Computed values

Calculations on rhombohedral CdZnTe2 (space group R3m, no. 160) (under biaxial strain of -3% in the (0001) plane) with DFT-PBEsol yield a volume of 29.6 Å³ per atom.
With PET-OMat-S (machine-learned potential), we obtain for monoclinic CoNi3GeSi3 (space group Pm, no. 6) a volume of 12.4 Å³ per atom.
With DFT-PBEsol, we obtain for rhombohedral Zn2SeTe (space group R3m, no. 160) a volume of 25.1 Å³ per atom.
Calculations on PdPt2 (space group P-3m1) with DFT-PBEsol yield a volume of 14.8 Å³ per atom.
With DFT-PBE, we obtain for Au (space group Im-3m) a volume of 18.0 Å³ per atom. Experiment gives Au (Fm-3m) a volume of 16.96 Å³/atom (diffraction).
With DFT (LDA), we obtain for monoclinic Y3Sc2Al3N8 (space group Cm, no. 8) a volume of 11.8 Å³ per atom.
With DFT-r2SCAN, we obtain for α-moly disilicide a volume of 13.4 Å³ per atom. Measurements on MoSi2 (I4/mmm) find a volume of 13.42 Å³/atom (diffraction).
With PET-OMat-S (machine-learned potential), we obtain for orthorhombic Sc3InAlN5 (space group Imm2, no. 44) (under biaxial strain of +0.75% in the (001) plane) a volume of 11.4 Å³ per atom.
With DFT-PBEsol, we obtain for rhombohedral Ag2SeP (space group R-3m, no. 166) a volume of 18.3 Å³ per atom.
With DFT-r2SCAN, we obtain for InSn3 (space group Fm-3m) a volume of 27.1 Å³ per atom.
Calculations on orthorhombic CoCu (space group Pmm2, no. 25) (under biaxial strain of -0.75% in the (001) plane) with MEAM (force field) yield a volume of 11.5 Å³ per atom.
Calculations on orthorhombic Mn2TlSb2 (space group Iba2, no. 45) with DFT-PBE yield a volume of 25.0 Å³ per atom.
With MACE-MPA-0 (machine-learned potential), we obtain for rhombohedral SrGeS3 (space group R32, no. 155) a volume of 24.2 Å³ per atom.
Calculations on orthorhombic HfTa3O8 (space group Cmmm, no. 65) with SevenNet-l3i5 (machine-learned potential) yield a volume of 10.6 Å³ per atom.
Calculations on orthorhombic CdZn6O7 (space group Imm2, no. 44) with DFT-PBE yield a volume of 13.0 Å³ per atom.
With PET-MAD-S 1.6+D3(BJ) (machine-learned potential), we obtain for TiGeO4 (space group P21/c) (-4.5% uniaxial strain along [100]) a volume of 9.6 Å³ per atom.
With GFN1-xTB (tight binding), we obtain for iridium a volume of 15.3 Å³ per atom. Experiment gives Ir (Fm-3m) a volume of 14.15 Å³/atom (diffraction).
Calculations on monoclinic ScInAl2N4 (space group Pm, no. 6) (uniaxial strain ∥ [010]: +1.2%) with DFT-PBE yield a volume of 12.8 Å³ per atom.
With PBE+U, we obtain for GdNi5Ge (space group P63/mmc) a volume of 13.6 Å³ per atom.
Calculations on trigonal platinum disulphide (space group P-3m1, no. 164) with optB88-vdW (remark: doubtful: it relaxed to a cell whose proportions differ from the given one's by over 8%) yield a volume of 19.1 Å³ per atom. Measurements on it find a volume of 18.26 Å³/atom (diffraction).
With SCAN, we obtain for tetragonal VRh2Sn (space group I4/mmm, no. 139) (under biaxial strain of +0.5% in the (001) plane) a volume of 15.0 Å³ per atom. In experiments on unstrained VRh2Sn (I4/mmm), the volume is 15.04 Å³/atom (diffraction).
Calculations on tetragonal Cd2ZnS3 (space group I-4m2, no. 119) (under biaxial strain of -1.5% in the (001) plane) with PET-OMat-S (machine-learned potential) yield a volume of 23.8 Å³ per atom.
With DFT-r2SCAN, we obtain for Mg3FeSi2O8 (space group Pmc21) (+1% biaxial strain in the (001) plane) a volume of 10.6 Å³ per atom.
Calculations on trigonal PTaC2 (space group P3m1, no. 156) with PBE+D3(BJ) yield a volume of 13.0 Å³ per atom.